DFT results

B2 ZrRu in Pm-3m by DFT (PBE) => ρ_calc 9.169 g/cm^3, average nearest-neighbour interatomic distance 2.828 Å, cell length a 3.266 Å, mean distance between the zirconium site and the 8 closest atoms 2.828 Å; vs experiment: a = 3.253 Å (diffraction)
orthorhombic MgInAlO4 in Imma, no. 74, under uniaxial strain of +2% in the [001] direction by SevenNet-0+D3(BJ) (machine-learned potential) => strain energy 1.953 meV per atom, longitudinal stress in uniaxial tension (+) or compression (−) 2.842 GPa
V2O5 in I4/mmm, at 7.5 GPa by DFT (PBEsol) => cell length a 4.903 Å, c-axis length 8.417 Å, ρ_calc 2.985 g/cm^3, average nearest-neighbour interatomic distance 1.749 Å, mean distance between the vanadium site and the 5 closest atoms 1.764 Å; vs experiment: V2O5 (orthorhombic, Pmmn) at ambient pressure: density 3.35 g/cm³ (theoretical density)
tetragonal BaCaV2O6 in P4/mmm, no. 123 by SevenNet-0 (machine-learned potential) => c44 61.04 GPa
trigonal InGa3Se3S in P3m1, no. 156, ε_biax = -2.4% in the (0001) plane by PBE+D3(BJ) => cell volume per atom 24.0 Å^3/atom
monoclinic Ga2Al2NP3 in Pm, no. 6 by DFT (PBE) => formation energy from the elements -0.41 eV per atom
Si3Ge2Sn in P3m1, +1% uniaxial strain along [1-100] by DFT (PBE) => theoretical E_gap 0.00 eV
Al2SeS in P3m1 by PBE+D3(BJ) => ΔE relative to the P-3m1 configuration 0.308 meV per atom
monoclinic Mg2HgIn2Sn in Pm, no. 6 by DFT (PBEsol) => mean distance between the tin site and the 12 closest atoms 3.229 Å
monoclinic PtNi3Al4 in Pm, no. 6 by DFT (PBE) => formation energy from the elements -0.66 eV per atom
InN in F-43m by PET-MAD-S 1.6 (machine-learned potential) => cell volume per atom 15.6 Å^3/atom; vs experiment: InN (P63mc): volume 15.39 Å³/atom (diffraction)
Co21B6Sn2 in Fm-3m by DFT (PBE) => cell length a 10.56 Å; vs experiment: a = 10.601 Å (Cr23C6 type (tau))
Cu2CoSnSe4 in C2 by DFT (PBE) => maximum site-projected spin moment 2.036 μB
monoclinic GeSi2O6 in C2, no. 5, ε_biax = -0.5% in the (001) plane by DFT (PBE) => strain energy 0.309 meV per atom, mean biaxial stress (tension positive) -0.379 GPa
Sn2SSe in R-3m, R-3m order with 12% unlike pairs by PET-OMAD-S (machine-learned potential) => formation energy from the elements -0.45 eV per atom
tetragonal GdCoAgB2 in I-4m2, no. 119, external pressure of 16 GPa by DFT (PBEsol) => cell volume per atom 11.5 Å^3/atom
tetragonal AlNbO4 (aluminium niobate) in P-4m2, no. 115, constrained to the TiNbO4 lattice by DFT (PBE) => average nearest-neighbour interatomic distance 1.935 Å, mean distance between the aluminum site and the 4 closest atoms 1.940 Å
trigonal Cd2SeTe in P3m1, no. 156, ε_biax = -1.5% in the (11-20) plane by DFT (LDA) => cell volume per atom 29.8 Å^3/atom
AgCuHgI4 in P222 by vdW-DF => effective mass of electrons 0.22 m₀
WTe2 (tungsten telluride), two-dimensional structure, +2% in-plane uniaxial strain perpendicular to the shortest lattice vector by WC => work function Φ 4.42 eV
trigonal BaSr2O3 in P-3m1, no. 164, under uniaxial strain of -2% in the [0001] direction by SevenNet-l3i5 (machine-learned potential) => cell volume per atom 18.9 Å^3/atom
rhombohedral InAlO3 in R32, no. 155, ε_biax = +1.6% in the (11-20) plane by DFT (PBEsol) (remark: doubtful) => harmonic mean of the directional hole effective masses 1.637 m₀
zinc-blende FeN in F-43m, -0.8% uniaxial strain along [110] by DFT (PBEsol) => cell volume per atom 9.1 Å^3/atom; vs experiment: unstrained FeN (F-43m): volume 9.99 Å³/atom (diffraction)
CaPbZrTiO6 in Pm by DFT (PBEsol) (remark: doubtful) => harmonic mean of the directional hole effective masses 1.741 m₀